Simulation summary

MgCd2S2Se in #156, -1.6% biaxial strain in the (11-20) plane / GGA-PBEsol / average volume per atom 24.7 Å³/atom
Ga5N2P2As in R3m, +2% uniaxial strain along [0001] / GGA-PBE / average volume per atom 17.9 Å³/atom
ZrGeO4 in P-4m2 / GGA-PBEsol / average volume per atom 10.6 Å³/atom; vs measured: ZrGeO4 (I41/a): volume = 10.41 Å³/atom (diffraction)
Ca3P2As4I4 in #156 / GGA-PBE / average volume per atom 35.8 Å³/atom
HfMoN2 in #164 / GGA-PBE / average volume per atom 11.0 Å³/atom
D022 tantalum trialuminide / GGA-PBEsol / average volume per atom 15.6 Å³/atom; vs measured: volume = 15.75 Å³/atom (293 K, diffraction)
KBaInP2 in #115 / DFT-LDA / average volume per atom 35.7 Å³/atom
In3AlP4 in #8 / r²SCAN / average volume per atom 24.3 Å³/atom
WTiSi2 in #187 / PET-MAD-S 1.6 (machine-learned potential) (remark: doubtful: it relaxed to a cell whose proportions differ from the given one's by over 8%) / average volume per atom 15.2 Å³/atom
ScInGa2O6 in #146, -1.5% biaxial strain in the (0001) plane / PET-OMAD-S (machine-learned potential) / average volume per atom 10.6 Å³/atom
WMoS3Se in R3m, +3% biaxial strain in the (0001) plane / rev-vdW-DF2 / average volume per atom 19.3 Å³/atom
MgZnF4 in #65, -1.6% uniaxial strain along [010] / DFT-LDA / average volume per atom 10.6 Å³/atom